Computed values

| Crystal | Space group | System | Functional | V/N [Å³ per atom] | observed |
|---|---|---|---|---|---|
| cubic SrSnO3 | Pm-3m | at 5 GPa | r2SCAN meta-GGA | 13.1 | SrSnO3 (Pnma) at ambient pressure: volume = 13.07 Å³/atom (diffraction) |
| ZrCo6Ge3Si3 | P-6m2, no. 187 | - | PET-OMAD-S (machine-learned potential) | 12.2 | - |
| LaAgSb2 | P4/nmm, no. 129 | - | GGA-PBEsol | 25.5 | - |
| wolframite nickel tungstate | - | - | GGA-PBEsol | 10.4 | volume = 10.65 Å³/atom (diffraction) |
| Bi4S3Te3 | R3m | - | MACE-MPA-0+D3(BJ) (machine-learned potential) | 29.6 | - |
| cubic perovskite strontium ferrate(IV) | Pm-3m, no. 221 | - | PET-OMat-S (machine-learned potential) | 11.9 | - |
| Ti2CN | P4/mmm, no. 123 | +2% axial strain in the [100] direction | GGA-PBEsol | 9.7 | - |
| YAlN2 | P-4m2, no. 115 | - | GGA-PBE | 14.2 | - |
| hexagonal nickel antimonide | - | +2% biaxial strain parallel to (0001) | GGA-PBEsol | 17.2 | unstrained NiSb (P63/mmc): volume = 17.28 Å³/atom (diffraction) |
| CaH2GeO4 | I-42d, no. 122 | - | r2SCAN meta-GGA | 10.2 | - |
| ZrWO5 | Pmn21, no. 31 | +2.4% biaxial strain parallel to (010) | PET-OMAD-S (machine-learned potential) | 14.8 | - |
| A-type yttria | - | -2% biaxial strain parallel to (10-10) | DFT-LDA | 12.7 | unstrained Y2O3 (Ia-3): volume = 14.87 Å³/atom (diffraction) |